Simulation summary

defect chalcopyrite CdAl2S4 in I-4
functional: SevenNet-0 (machine-learned potential)
energy of formation: -0.99 eV/atom

ZnAl2S4, sheet, two layers, turned 180°, S over S
functional: PBE+D3(BJ)
remark: doubtful
work function: 3.21 eV

PtAg2Au2 in P2/c, 2 + 2 superlattice
functional: PET-OMat-S (machine-learned potential)
volume: 17.2 Å³/atom

CdCl2, sheet, two layers, parallel, Cl over Cl
functional: PBE+D3(BJ)
electron affinity: 4.17 eV

BaCaNb2O6 in Amm2
functional: LAK
remark: doubtful
density of states within about 0.4 eV of the Fermi level: 0.257 states/eV per atom

GaTe, sheet, two layers, parallel, Te over Ga
functional: HSE06@PBE
remark: doubtful
electron affinity: 3.77 eV

As2FeGaO6 in R3m
functional: MACE-MPA-0 (machine-learned potential)
remark: not the ground state
highest zone-centre vibration of the computed cell: 713.1 cm⁻¹

TaVCN in Pmn21, 1 + 1 superlattice
functional: PET-OMat-S (machine-learned potential)
energy of formation: -0.75 eV/atom

In2Te3, sheet, two layers, parallel, Te over a deeper Te
functional: LDA
work function: 5.41 eV

HgZnSeS in R3m, 1 + 1 superlattice
functional: LDA
energy of formation: -0.46 eV/atom

VSnSe2S2 in P3m1, 2 + 2 superlattice
functional: r²SCAN+rVV10
density of states within about 0.4 eV of the Fermi level: 0.423 states/eV per atom
spin polarisation near the Fermi level: 71.50 %
largest spin moment on one atom: 1.384 μB

ZnPbHg2S2Te2 in P3m1, 1 + 1 superlattice
functional: r²SCAN
remark: doubtful: the gap is so narrow that the bands may be inverted
mean electron mass: 0.07 m_e

Al3Ga3P2As2Sb2 in Pm, 1 + 1 superlattice
functional: GGA-PBEsol
mean distance from Ga to its 4 nearest neighbours: 2.496 Å
mean distance from Al to its 4 nearest neighbours: 2.498 Å

ordered GaTe0.5Se0.5, sheet, two layers, parallel, Te over Se
functional: LDA+SOC
remark: doubtful
ionization energy: 5.33 eV

ordered In0.5Ga0.5S, sheet, two layers, parallel, S over Ga
functional: PBE+D3(BJ)
binding energy of the two layers: 0.286 J/m²

MoS2, sheet, two layers, turned 180°, S over a hollow
functional: vdW-DF-cx
ionization energy: 5.50 eV

1T-CoTe2
functional: AM05
density of states within about 0.4 eV of the Fermi level: 0.618 states/eV per atom

WS2, sheet, two layers, parallel, S over S
functional: PBEsol0
calculated band gap: 2.90 eV

Al2Ga2P2AsSb in Cm, 4 + 4 superlattice
functional: GGA-PBEsol
mean distance from Ga to its 4 nearest neighbours: 2.459 Å
mean distance from Al to its 4 nearest neighbours: 2.466 Å

CaSb2 in Cmcm
functional: r²SCAN
calculated band gap: 0.00 eV
experiment: CaSb2 (P21/m): band gap 0 eV (a metal, no gap)

AuCuPd in P2/m, 1 + 1 superlattice
functional: PET-OMat-S (machine-learned potential)
shear modulus (Hill average): 34.17 GPa
Young's modulus (Hill average): 95.09 GPa

HfZrNb2N4 in Pmc21, 2 + 2 superlattice
functional: PET-OMat-S (machine-learned potential)
bulk modulus: 280 GPa

Hf2Zr2CN3 in C2/m, 2 + 2 superlattice
functional: GGA-PBEsol
density of states within about 0.4 eV of the Fermi level: 0.274 states/eV per atom

ordered Al0.5In0.5N in Cm
functional: GGA-PBE
calculated band gap: 1.11 eV
experiment: Al0.5In0.5N (alloy, wurtzite, P63mc): optical gap 2.56 eV (film, sputtered on sapphire, degenerate n-type 10^20-10^21 cm-3, Burstein-Moss shifted)

NbS2, sheet
functional: PBE+D2
work function: 5.29 eV

ordered In0.5Ga0.5Se, sheet, two layers, turned 180°, Se over In
functional: HSE
remark: doubtful
electron affinity: 4.37 eV

TiGeO4 in Pmma, 2 + 2 superlattice
functional: AM05
calculated band gap: 2.16 eV

InTe, sheet, two layers, turned 180°, Te over a hollow
functional: HSE
calculated smallest direct gap: 1.616 eV

NaAgAu2O2 in Cmme, 2 + 2 superlattice
functional: GGA-PBEsol
remark: doubtful
energy of formation: -0.39 eV/atom

SnS2, sheet, two layers, parallel, S over S
functional: PBE+D3(BJ)
ionization energy: 6.73 eV

AlBN2 in P3m1
functional: RPBE
hole mass (harmonic mean over directions): 0.806 m_e

CuRuRhNiAl4 in Pmm2, 1 + 1 superlattice
functional: WC
remark: doubtful: it includes the strain energy of another functional's geometry
energy of formation: -0.66 eV/atom